Calculated properties

GW (G0W0 from PBE) run on fluorite CaF2 finished: calculated smallest direct gap = 10.99 eV [lab value: smallest direct gap 11.7 eV (fluorite, single crystal, Γ15-Γ1 interband transition, above exciton peak, reflection spectra)]
DFT (PBEsol) run on AgPt [P-6m2], +1.5% axial strain in the [0001] direction finished: lattice constant a = 2.748 Å, lattice constant c = 4.825 Å, density = 15.95 g/cm³, mean distance to the nearest neighbour = 2.748 Å, shortest distance from Pt to its first shell of neighbours = 2.748 Å, longest distance from Pt to its first shell of neighbours = 2.887 Å
DFT (PBE) run on PtS3SeTi, two-dimensional structure, lattice parameters set to SnPtS3Se values finished: calculated band gap = 0.74 eV
DFT (PBEsol) run on O4TaV [Cmmm] finished: density of states within about 0.2 eV of the Fermi level = 0.551 states/eV per atom, spin polarisation near the Fermi level = 88.42 %, largest spin moment on one atom = 1.672 μB
r2SCAN meta-GGA run on Ga3P2Sb [P3m1], -1% biaxial strain in the (0001) plane finished: energy relative to the unstrained cell = 2.568 meV/atom, mean in-plane stress, positive in tension = -1.720 GPa
PET-OMat-S+D3(BJ) (machine-learned potential) run on B2Cl8Mg [P-3m1] finished: lowest optical phonon at the zone centre (negative if imaginary) = -67.76 cm⁻¹
DFT (PBEsol) run on AsBiFeS [P4/nmm] finished: calculated band gap = 0.00 eV
DFT (PBEsol) run on cubic F2Sr [Fm-3m], ε_biax = -1% in the (110) plane finished: volume = 15.8 Å³ per atom [lab value: unstrained F2Sr (Fm-3m): volume 16.26 Å³/atom (diffraction)]
DFT (PBEsol) run on ordered ZnS0.5Se0.5 [P3m1] finished: volume = 20.8 Å³ per atom
PET-OMAD-S (machine-learned potential) run on In2Ga2P3As [Pmm2], -1% uniaxial strain along [100] finished: volume = 23.2 Å³ per atom
DFT (PBEsol) run on CoGeNiSi [P4mm] finished: formation energy = -0.38 eV per atom
DFT (PBEsol) run on Al6AsN3P2 [P3m1] finished: volume = 15.3 Å³ per atom
PET-OMat-S (machine-learned potential) run on CoMoNi [P3m1] finished: lowest optical phonon at the zone centre (negative if imaginary) = 103.9 cm⁻¹
MACE-MPA-0 (machine-learned potential) run on AlCo2Ni [P-6m2] (remark: without LO-TO splitting) finished: highest zone-center phonon frequency = 334 cm⁻¹
r²SCAN+rVV10 run on WP2 [Cmc21] finished: calculated band gap = 0.00 eV [lab value: band gap 0 eV (a metal, no gap)]
DFT (PBEsol) run on TeZn, ε_biax = +1.6% in the (001) plane (remark: without LO-TO splitting) finished: highest zone-center phonon frequency = 177 cm⁻¹ [lab value: unstrained TeZn (zinc blende, F-43m): highest zone-centre phonon 177 cm⁻¹ (single crystal, 300 K, off-resonance Raman)]
r²SCAN+rVV10 run on Nb2V2CN3 [Imm2] finished: volume = 9.8 Å³ per atom
PBE+D3(BJ) run on ordered Cd0.5Hg0.5Te [P-4m2] finished: elastic constant C44 = 17.21 GPa, Poisson's ratio (Hill average) = 0.364, longitudinal speed of sound in a polycrystal = 2.884 km/s, transverse speed of sound in a polycrystal = 1.332 km/s, elastic Debye temperature = 136.1 K
DFT (PBEsol) run on AlSb, +3% strain along [001], no Poisson relaxation (remark: doubtful) finished: mean electronic relative permittivity = 12.40 [lab value: unstrained AlSb (F-43m): electronic permittivity 10.24 (300 K)]
DFT (PBEsol) run on MgZn4O5 [R3m], +1.5% biaxial strain in the (0001) plane finished: calculated smallest direct gap = 1.053 eV [lab value: Zn0.8Mg0.2O (alloy, Fm-3m): smallest direct gap 4.73 eV (film, abstract says band gap)]
DFT (PBE) run on La2NiO6Ti [Fm-3m] (remark: not the ground state) finished: largest spin moment on one atom = 1.519 μB [lab value: La2NiO6Ti (P21/c): ordered moment 2.05 μB (for Ni, 1.5 K, neutron powder diffraction)]
r2SCAN meta-GGA run on CoAgAl [F-43m] (remark: not the ground state) finished: net magnetic moment = 0.61 μB per atom
PW91 run on PSbScV [P63mc], at 20 gigapascals finished: calculated band gap = 0.00 eV
DFT (PBE) run on ordered Sn0.375Si0.625 [P-43m] finished: mean electron effective mass = 0.17 electron masses
GW (G0W0 from PBE) run on half-Heusler PtSbSc finished: calculated band gap = 0.82 eV
DFT-LDA run on La5Pb3C [P63/mcm] (remark: doubtful) finished: density of states within about 0.4 eV of the Fermi level = 0.872 states/eV per atom
SevenNet-0 (machine-learned potential) run on AlEuP2Zn [P21/m] finished: formation energy = -0.76 eV per atom
DFT (PBE) run on wurtzite InP [P63mc], at 0.5 gigapascals finished: lattice constant a = 4.195 Å, lattice constant c = 6.883 Å, density = 4.616 g/cm³, mean distance to the nearest neighbour = 2.571 Å, shortest distance from In to its first shell of neighbours = 2.571 Å, longest distance from In to its first shell of neighbours = 2.579 Å [lab value: InP (F-43m) at ambient pressure: density 4.79 g/cm³ (300 K); InP (P63mc): a = 4.142, c = 6.801 Å (nanostructure, X-ray diffraction)]
revPBE run on ordered Hf0.5Ti0.5Si [Pmmm] finished: density of states within about 0.2 eV of the Fermi level = 0.514 states/eV per atom, mean Fermi velocity = 4.366 10⁵ m/s
r2SCAN meta-GGA run on BrPPbRb2 [Cmmm] finished: density = 4.164 g/cm³, mean distance to the nearest neighbour = 3.044 Å, lattice constant a = 6.707 Å, lattice constant b = 10.80 Å, lattice constant c = 5.383 Å, mean distance from the Rb site to its 8 nearest neighbours = 3.624 Å
MS2 run on ordered Sn0.375Ge0.625 [P3m1] finished: volume = 27.2 Å³ per atom
MACE-MPA-0+D3(BJ) (machine-learned potential) run on SnSi3O8 [C2] finished: lowest optical phonon at the zone centre (negative if imaginary) = 74.25 cm⁻¹